B2 ZrRu (Pm3̄m) / rVV10 / a 3.295 angstrom [experiment: a = 3.253 Å (diffraction)]
α-lanthanum sesquisulfide / revPBE+D3 / a 7.482 angstrom / unit cell dimension b 4.115 angstrom / lattice parameter c 15.630 angstrom [experiment: a = 7.66, b = 4.22, c = 15.95 Å (diffraction, on the paper's own axes)]
double perovskite Ca₂InNbO₆ / PBE+D3 / a 5.516 angstrom / unit cell dimension b 5.736 angstrom / lattice parameter c 9.673 angstrom / crystallographic angle β 124.94 degrees
distorted-rutile niobium dioxide (I4₁/a) / DFT (r2SCAN) / a 13.721 angstrom / lattice parameter c 5.988 angstrom [experiment: a = 13.71, c = 5.985 Å (tetragonal, distorted rutile superstructure, X-ray diffraction)]
B2 GdRh / DFT (LDA) / a 3.368 angstrom [experiment: a = 3.443 Å (CsCl type)]
EuIrGe₃ (I4mm) / AM05 / a 4.381 angstrom / lattice parameter c 9.985 angstrom [experiment: a = 4.43, c = 10.041 Å (tetragonal BaNiSn3-type, powder XRD)]
sodium manganese trifluoride (Pnma) / AM05 / a 5.765 angstrom / unit cell dimension b 8.022 angstrom / lattice parameter c 5.558 angstrom [experiment: a = 5.747, b = 8.004, c = 5.548 Å (diffraction, on the paper's own axes)]
calcium tantalum oxynitride (Pmc2₁) / SCAN / a 7.759 angstrom / unit cell dimension b 5.547 angstrom / lattice parameter c 5.663 angstrom
matlockite-type barium chloride fluoride / rev-vdW-DF2 / a 4.377 angstrom / lattice parameter c 7.231 angstrom [experiment: a = 4.38, c = 7.23 Å (E01 type, X-ray diffraction)]
orthorhombic palladium diselenide / r2SCANh / a 5.730 angstrom / unit cell dimension b 5.876 angstrom / lattice parameter c 8.293 angstrom [experiment: a = 5.72, b = 5.8, c = 7.67 Å (diffraction, on the paper's own axes)]
full-Heusler Ru₂VGe / r2SCAN+rVV10 / a 5.967 angstrom
Ni₃Sn₄ (C2/m) / r2SCAN+D3 / a 12.117 angstrom / unit cell dimension b 4.035 angstrom / lattice parameter c 5.175 angstrom / crystallographic angle β 105.16 degrees [experiment: a = 12.214, b = 4.06, c = 5.219 Å (diffraction, on the paper's own axes)]
gadolinium scandate (Pnma) / vdW-DF3-opt2 / a 5.748 angstrom / unit cell dimension b 7.928 angstrom / lattice parameter c 5.473 angstrom [experiment: a = 5.481, c = 7.929 Å (orthorhombic perovskite, Pbnm setting, on the paper's own axes)]
BaGa2Si2O8 (C2/c) / r2SCAN0 / a 13.438 angstrom / unit cell dimension b 13.194 angstrom / lattice parameter c 8.716 angstrom / crystallographic angle β 100.84 degrees
beta-CdTeO3 (Pnma) / vdW-DF3-opt2 / a 7.406 angstrom / unit cell dimension b 14.505 angstrom / lattice parameter c 11.082 angstrom [experiment: a = 7.458, b = 14.522, c = 11.046 Å (293 K, diffraction, on the paper's own axes)]
delta-yttrium dihydride (Fm3̄m) / MS2 / a 5.188 angstrom [experiment: a = 5.2 Å (fluorite)]
HfRh (Pm3̄m) / optB88-vdW / a 3.261 angstrom [experiment: a = 3.227 Å (experimental value quoted from Pearson's Handbook)]
InSb₂S₄Cl (C2/m) / DFT (PBEsol) / a 19.823 angstrom / unit cell dimension b 3.841 angstrom / lattice parameter c 11.413 angstrom / crystallographic angle β 118.93 degrees [experiment: a = 19.877, b = 3.852, c = 11.484 Å (293 K, X-ray diffraction, on the paper's own axes)]
delta-cesium lead triiodide / r2SCANh / a 10.642 angstrom / unit cell dimension b 4.838 angstrom / lattice parameter c 18.010 angstrom [experiment: a = 10.434, b = 4.79, c = 17.761 Å (293 K, diffraction, on the paper's own axes)]
NaSmP₂S₆ (P2₁/c) / revTPSS / a 11.797 angstrom / unit cell dimension b 7.382 angstrom / lattice parameter c 11.081 angstrom / crystallographic angle β 112.60 degrees
MnP-type palladium monogermanide (Pnma) / OFR2 / a 5.739 angstrom / unit cell dimension b 3.561 angstrom / lattice parameter c 6.212 angstrom [experiment: a = 5.782, b = 3.481, c = 6.259 Å (diffraction, on the paper's own axes)]
full-Heusler Ni2HfSn (Fm-3m) / hybrid DFT (HSE06) / a 6.230 angstrom [experiment: a = 6.237 Å (AlCu2Mn type, powder)]
ZrAu2 (I4/mmm) / r2SCAN+D4 / a 3.562 angstrom / lattice parameter c 8.803 angstrom [experiment: a = 3.544, c = 8.732 Å (MoSi2 type)]
CoSn-type RhPb / revPBE / a 5.786 angstrom / lattice parameter c 4.547 angstrom [experiment: a = 5.678, c = 4.428 Å (diffraction)]
Rb(H₂SeO₃)(HSeO₃) (P2₁2₁2₁) / rev-vdW-DF2 / a 5.918 angstrom / unit cell dimension b 6.229 angstrom / lattice parameter c 17.784 angstrom [experiment: a = 5.919, b = 6.252, c = 17.951 Å (diffraction, on the paper's own axes)]
manganese metagermanate (Pbca) / DFT (LDA) / a 5.372 angstrom / unit cell dimension b 19.020 angstrom / lattice parameter c 9.080 angstrom [experiment: a = 5.437, b = 19.245, c = 9.228 Å (diffraction, on the paper's own axes)]
scheelite LLF / hybrid DFT (HSE06) / a 5.139 angstrom / lattice parameter c 10.572 angstrom [experiment: a = 5.13, c = 10.55 Å]
rhombohedral titanium trifluoride / DFT (r2SCAN) / a 5.350 angstrom / lattice parameter c 13.810 angstrom [experiment: a = 5.434, c = 13.642 Å (diffraction)]
montebrasite (LiAl(PO₄)(OH)) / hybrid DFT (HSE06) / a 5.034 angstrom / unit cell dimension b 5.196 angstrom / lattice parameter c 7.055 angstrom / unit-cell parameter α 106.56 degrees / crystallographic angle β 109.27 degrees / interaxial angle gamma 97.90 degrees [experiment: a = 5.18, b = 7.15, c = 5.04 Å (triclinic montebrasite, structure determination from earlier work, on the paper's own axes)]
Sr₄V₂O₄(Se₂O₅)(SeO₃)₄ (Fdd2) / PBE0 / a 12.126 angstrom / unit cell dimension b 25.853 angstrom / lattice parameter c 13.074 angstrom [experiment: a = 12.158, b = 25.161 Å (single crystal, 296 K, single-crystal X-ray diffraction, on the paper's own axes)]
δ-AuSn (P63/mmc) / AM05 / a 4.331 angstrom / lattice parameter c 5.549 angstrom [experiment: a = 4.323, c = 5.517 Å (δ)]
rock salt barium selenide (Fm3̄m) / rVV10 / a 6.659 angstrom [experiment: a = 6.633 Å (cubic)]